DFT results

[r²SCAN] Hf3 Pb1 (Pm-3m, no. 221): cell volume per atom = 22.1 Å³/atom
[HSE06] Ir3 Nb1 (P63/mmc, no. 194): cell volume per atom = 14.6 Å³/atom [lab value: Ir3 Nb1 (Pm-3m): volume 14.72 Å³/atom (diffraction)]
[MS-PBEl] Rh2ZnSi (P4/mmm): cell volume per atom = 13.0 Å³/atom
[GFN1-xTB (tight binding)] Al1 As1 Ga2 P2 (I-4m2, no. 119), biaxially strained by -0.75% in the (001) plane: cell volume per atom = 22.3 Å³/atom
[PET-OMat-S (machine-learned potential)] Al3 Ru2 (I4/mmm, no. 139), uniaxially strained by +2% along [100]: cell volume per atom = 13.9 Å³/atom
[r2SCAN+rVV10] Cd1 Hg2 In3 Sb3 Se3 (Cm, no. 8): cell volume per atom = 31.9 Å³/atom
[PBEsol] Al1 Pt1 Ta1 (F-43m, no. 216), uniaxially strained by -3.6% along [110]: cell volume per atom = 17.8 Å³/atom
[r²SCAN] wurtz-stannite Cu2HgSiS4: cell volume per atom = 19.2 Å³/atom
[optPBE-vdW] Co2 In2 Ni1 (R3m, no. 160) (remark: doubtful: it relaxed to a cell whose proportions differ from the given one's by over 8%): cell volume per atom = 16.0 Å³/atom
[PBEsol+D3(BJ)] As1 Li1 Zn1 (P63mc, no. 186): cell volume per atom = 15.6 Å³/atom
[PBEsol] Cr2MoRh9 (P-3m1): cell volume per atom = 13.4 Å³/atom
[PET-MAD-S 1.6 (machine-learned potential)] Mo1 N4 Ta1 W2 (Pmm2, no. 25): cell volume per atom = 10.3 Å³/atom